First-principles data

AlN(000-1):H, reaction Mg(C5H5)2(g) + H* → MgC5H5* + C5H6(g) (exchange with a surface group; the molecule's C atom bonds to the surface group's H atom, and the rest of the molecule stays on the surface) at a surface N atom, H on three top atoms in four, 1.00 nm² cell by HSE06-D3(BJ)//r2SCAN+rVV10 (remark: not checked against measurements) => adsorption energy before reaction (negative if bound) -1.07 eV, reaction energy (from the separated reactants to the separated products) -0.28 eV, reaction energy (from the separated reactants to the adsorbed products, before desorption) 0.09 eV
O interstitial in amorphous In-Zn-O (In:Zn = 1:3), charge -1, with O bonded to Zn at 2.00 Å, Zn at 2.04 Å, Zn at 2.07 Å, Zn at 2.14 Å by DFT-r2SCAN (remark: a learned potential made the glass) => Bader charge of that O -1.12 e
polar orthorhombic (Pca21) Hf0.5Zr0.5O2 with S on 3.12% of the anion sites, stress-free, one quasi-random Hf16Zr16O62S2 cell by DFT-HSE06 (remark: not checked against measurements) => lattice constant a 5.284 Å, lattice constant b 5.085 Å, lattice constant c 5.087 Å
N on O's site in amorphous In-Ga-Zn oxide (In:Ga:Zn = 2:1:2), charge -1, as a nitride ion, with N bonded to Ga at 1.82 Å, Zn at 1.94 Å, In at 2.08 Å by DFT-r2SCAN (remark: a learned potential made the glass) => highest harmonic wavenumber of the defect's atoms, with the host held 715 cm-1, Bader charge of that N -1.53 e
zinc blende GaN co-doped with 4.17% Zn and 4.17% Zr on the cation sites, stress-free, one quasi-random Ga44Zn2Zr2N48 cell by r2SCAN+rVV10 => effective coordination number of N 4.0, mean bond length of N 1.953 Å
anosovite-type Ta3N5, In on the Ta site, on the 8f site with 6 N neighbours at a mean 2.09 Å, with the pure elements as reservoirs by r2SCAN with HSE06 band edges (remark: not checked against measurements) => formation energy with Fermi level in mid gap 5.92 eV, most stable charge with Fermi level in mid gap -2 e
L21 Ni2NbAl by DFT-PBEsol (remark: the lattice has imaginary phonons at 295 K in one or more functionals) => lattice constant a 5.9265 Å [expt.: a = 5.97 Å]
gaseous AsH2(OSiMe3), name: (trimethylsiloxy)arsine by binary-encounter-Bethe (BEB) theory on Hartree-Fock orbitals with an ωB97M-V threshold (remark: not checked against measurements) => peak total electron-impact ionization cross section 17.2 Å², electron energy at the peak of the ionization cross section 72 eV
the gas-phase reaction Cd(OtBu)2 → Cd(OH)(OtBu) + Me2C=CH2 by ωB97M-V//PBE0-D3(BJ) (remark: not checked against measurements) => reaction enthalpy at 298 K 61.7 kJ/mol, Gibbs energy of reaction at 298 K and 1 bar 4 kJ/mol, Gibbs energy of reaction at 500 K and 1 bar -37 kJ/mol, Gibbs energy of reaction at 700 K and 1 bar -78 kJ/mol
low-density a-InGaZnO4 (ρ = 4.75 g/cm³), O atom (bonded to 3 In; 3.95 Å from the defect) at an O vacancy (charge 0; the missing O was bonded to 2 In and 1 Ga; nearest metals Ga at 1.9 Å, In at 1.9 Å, In at 2.4 Å, Zn at 3.3 Å and Zn at 3.4 Å) by DFT-r2SCAN (remark: not checked against measurements; a learned potential made the glass; the structure isn't a minimum in HSE06; with the core hole its sign may differ) => initial-state O 1s binding-energy shift (relative to its element's mean in the defect-free film) 0.15 eV, initial-state O 1s binding-energy shift (relative to the same atom without the defect) 0.06 eV
Ni-doped polar orthorhombic HfO2 (Pca2₁) with Ni on 6.25% of cation sites and charge-compensating vacancies on 3.12% of O sites, stress-free, one quasi-random Hf30Ni2O62 cell, single domain, axis 1 the long one and 3 along the polarization as counted from fluorite by r2SCAN+rVV10 => clamped-ion piezoelectric constant e33 0.54 C/m², internal-strain part of the piezoelectric constant e33 -1.42 C/m², clamped-ion elastic constant C33 449 GPa
Cl2 on clean β-Ga2O3(010), coverage 0.73 per nm², reacted: split into Cl (on O) and Cl (on Ga), 1 Cl-Cl bond opened by ωB97M-V//r2SCAN+rVV10 (remark: not checked against measurements; the surface is metastable, as it has a lower form; other products may be lower) => reactive adsorption energy from the gas (negative if exothermic) -1.92 eV